Calculated properties

formula  symmetry  system  functional  result  experiment
hexagonal Pd₃Pb₂Sb (202̄1) surface  No. 194  -  DFT (PBEsol)  γ_surf 0.87 J/m2  -
tetragonal Pt₅SiSb  No. 123  -  r2SCAN, from the optical spectrum  intraband plasma energy ħω_p 3.77 eV  -
triclinic Cs₇Li₄TlTa₄O₁₆ (100) surface  No. 1  -  DFT (r2SCAN)  γ_surf 0.17 J/m2  -
tetragonal LaBiTh₂O₄  No. 129  -  hybrid DFT (HSE06)  calculated Eg (direct) 1.04 eV; ρ 9.56 g cm⁻³; E_hull (compound itself excluded from the hull) 87 meV/atom  -
tetragonal ZnNiPdO₄  No. 91  gap: HSE06, wavelength: 248, period: 100, width: 30, height: 150  r2SCAN+U with the gap of HSE06, with independent particles  index of refraction of the film at 248 nm 2.49; extinction coefficient k of the film at 248 nm 1.33  -
YPtSi3  I4mm  spin-orbit: if heavy  Eliashberg theory (on r2SCAN's linear response, with PBEsol's spin-orbit correction)  isotropic Migdal–Eliashberg critical temperature 5.7 K; anisotropic Eliashberg Tc (r2SCAN, with any spin-orbit correction) 6.3 K; electron-phonon interaction constant λ 0.78; Allen-Dynes logarithmic average frequency ωln (r2SCAN, any SOC correction included) 15.3 meV; linear specific heat coefficient γel (r2SCAN, incl. any SOC correction) 6.28 mJ/(mol K²); London magnetic penetration depth of the defect-free crystal (r2SCAN plus any SOC correction) 54 nm  -
Ag3Cd3Ga11Te20  R3  temperature: 300  Boltzmann equation in PET-MAD, on a structure that the potential relaxed and DFT didn't  ratio of coherences' conductivity κC to total lattice thermal conductivity at 300 K (Boltzmann equation, machine-learned force field) 19.55 %; 4ph share of the total scattering rate of heat-carrying phonons at 300 K (phonon BTE with an ML potential) 20.4 %; thermal-conductivity-weighted median phonon mean free path at 300 K from the BTE with a machine-learning interatomic potential 86.7 nm; a-axis lattice thermal conductivity at 300 K (BTE, machine-learned potential) 0.50 W/(m·K); κph,b (300 K, MLIP + BTE) 0.50 W/(m·K); c-axis lattice thermal conductivity at 300 K from the Boltzmann transport equation with a machine-learned potential 0.59 W/(m·K)  -
ZnAuPS4  I-4  -  r2SCAN+rVV10  mean atomic volume 21.2 Å³ per atom  -
monoclinic Lu₂Cu₄O₅  No. 11  -  DFT (r2SCAN)  mean atomic volume 13.7 Å³ per atom  -
cubic LaCoS  No. 216  -  r2SCAN, harmonic  r2SCAN-calculated lowest optical vibrational frequency at Γ (minus sign for imaginary modes) -107 cm^-1; frequency of the top phonon branch at Γ at the r2SCAN level, ignoring LO-TO splitting 233 cm^-1; min. cell-doubling phonon freq. (r2SCAN, imaginary as negative) -117 cm^-1; r²SCAN minimum phonon frequency (negative if imaginary, otherwise set to 0) -117 cm^-1; highest lattice vibrational frequency from the r2SCAN meta-GGA 254 cm^-1  -
CuAl2-type Ta2Ni  I4/mcm  (111) surface, no spin  DFT (r2SCAN)  vacuum work function 4.23 eV  -
monoclinic Rb₈YBi₇O₁₆  No. 3  no spin  DFT (r2SCAN)  calculated band gap 2.79 eV  -
rhombohedral GdCuO₂  No. 166  temperature: 300  Boltzmann equation in PET-OMat, on a structure that the potential relaxed and DFT didn't  Tr(κL)/3 at 300 K (BTE, ML interatomic potential) 13.86 W/(m·K); highest principal lattice thermal conductivity at 300 K from the Peierls–Boltzmann equation with a machine-learned force field 16.86 W/(m·K); smallest principal value of the MLIP-based BTE lattice thermal conductivity tensor at 300 K 12.37 W/(m·K); κL,max/κL,min at 300 K (MLIP, BTE) 1.36; isotopically pure mean κL at 300 K (MLIP, BTE) 14.03 W/(m·K); mean frequency-normalised phonon linewidth at 300 K from MLIP-based Boltzmann transport 3.05 %  -
orthorhombic In₄S₃  No. 58  temperature: 300  Boltzmann equation in r2SCAN  direction-averaged lattice contribution to the thermal conductivity at 300 K from Boltzmann transport theory at the r2SCAN level 0.69 W/(m·K); average phonon linewidth-to-frequency ratio at 300 K from the Boltzmann transport equation with r2SCAN 4.77 %; proportion of κL due to wave-like phonon tunnelling at 300 K (Boltzmann equation, r2SCAN) 21.17 %  -
monoclinic LiAlSi₂N₄  No. 7  wavelength: 193, thickness: 2000, diameter: 80, bias: 5, gap: HSE06, bands: semilocal  AMSET (on r2SCAN's bands)  electron mobility (μe) in the PD 510.9 cm²/Vs; hole mobility in the photodiode 50.6 cm²/Vs  -
Cu2MgGeTe4  I-42m  temperature: 300  Boltzmann equation in the hybrid HSE06  direction-averaged lattice thermal conductivity κ_lat at 300 K from the HSE06 phonon BTE 5.63 W/(m·K); LTC in the most thermally resistive direction at 300 K from the phonon Boltzmann equation at the HSE06 level 4.90 W/(m·K); highest-to-lowest directional ratio of lattice thermal conductivity κl at 300 K obtained by solving the BTE with HSE06 1.22; mode-averaged relative phonon linewidth ⟨Γ/ω⟩ (HSE06 + BTE, 300 K) 1.35 %; coherence fraction κC/κL at 300 K (HSE06, BTE) 1.32 %  -
alpha-PbO2-type ZnF₂ (010) surface  -  -  DFT (r2SCAN)  γ_surf 0.64 J/m2  -
orthorhombic MgZn₂O₃  No. 44  temperature: 300  DFT (r2SCAN)  lattice contribution to the thermal conductivity at 300 K, maximized over direction (Boltzmann equation, r2SCAN functional) 38.97 W/(m·K); direction-averaged phonon thermal conductivity of the isotopically pure crystal at 300 K from the Boltzmann transport equation with r2SCAN 36.77 W/(m·K); r2SCAN BTE 4ph share of heat-carrying phonon scattering at T = 300 K 7.0 %; κ-weighted median phonon MFP (r2SCAN, BTE, 300 K) 121.7 nm; BTE-calculated LTC along the a axis at 300 K using r2SCAN 38.97 W/(m·K); b-axis κl at T = 300 K obtained by solving the BTE with the r²SCAN functional 30.17 W/(m·K)  -
rhombohedral BiIrTe₆ (101̄0) surface  No. 148  -  DFT (r2SCAN)  γ_surf 0.24 J/m2  -
tetragonal DyNiCuSi₂  No. 129  -  DFT (r2SCAN)  K0 138 GPa  -
ZnAlNOF6  C2/m  -  DFT (r2SCAN)  enthalpy of formation -2.46 eV per atom  -
LuCuZnAsP  P3m1  (11-20) surface  DFT (r2SCAN)  γ_surf 1.02 J/m2  -
B1 YN  -  temperature: 300  Boltzmann equation in PET-MAD, on a structure that the potential relaxed and DFT didn't  Tr(κL)/3 at 300 K (BTE, ML interatomic potential) 16.66 W/(m·K); highest principal lattice thermal conductivity at 300 K from the Peierls–Boltzmann equation with a machine-learned force field 16.66 W/(m·K); smallest principal value of the MLIP-based BTE lattice thermal conductivity tensor at 300 K 16.66 W/(m·K); κL,max/κL,min at 300 K (MLIP, BTE) 1.00; isotopically pure mean κL at 300 K (MLIP, BTE) 16.66 W/(m·K); mean frequency-normalised phonon linewidth at 300 K from MLIP-based Boltzmann transport 1.96 %  -
L21 Fe₂TiSn  -  -  r2SCAN+rVV10  mean atomic volume 14.2 Å³ per atom  volume 13.96 Å³/atom (diffraction)
orthorhombic MgScCrS₄ (110) surface  No. 74  -  DFT (r2SCAN)  γ_surf 0.62 J/m2  -
Be4MoO7  F-43m  -  hybrid DFT (HSE06)  calculated Eg (direct) 3.17 eV; bandgap calculated with spin–orbit coupling (SOC) 3.07 eV  -
SnSi4  R-3m  -  hybrid DFT (HSE06)  calculated Eg (direct) 0.74 eV  -
rhombohedral perovskite LaCuO₃  -  -  r2SCAN+U  ρ 7.21 g cm⁻³; E_hull (compound itself excluded from the hull) 14 meV/atom  -
tetragonal MnTiVO₄  No. 91  -  r2SCAN+U  site magnetic moment (max.) 4.02 Bohr magnetons; saturation magnetisation μ_0M_s 0.00 T; energy advantage of parallel spin alignment over the best alternative arrangement -80 meV per magnetic atom  -
NaThAgAs2  P-3m1  -  HSEsol  total magnetic moment per atom 0.00 μ_B/atom  -
monoclinic Li₂CaSnGeTe₄  No. 8  -  r2SCANh  calculated Eg (direct) 1.41 eV; ρ 4.91 g cm⁻³  -
triclinic BeAl₂SiO₆  No. 2  -  DFT (r2SCAN)  calculated band gap 6.20 eV  -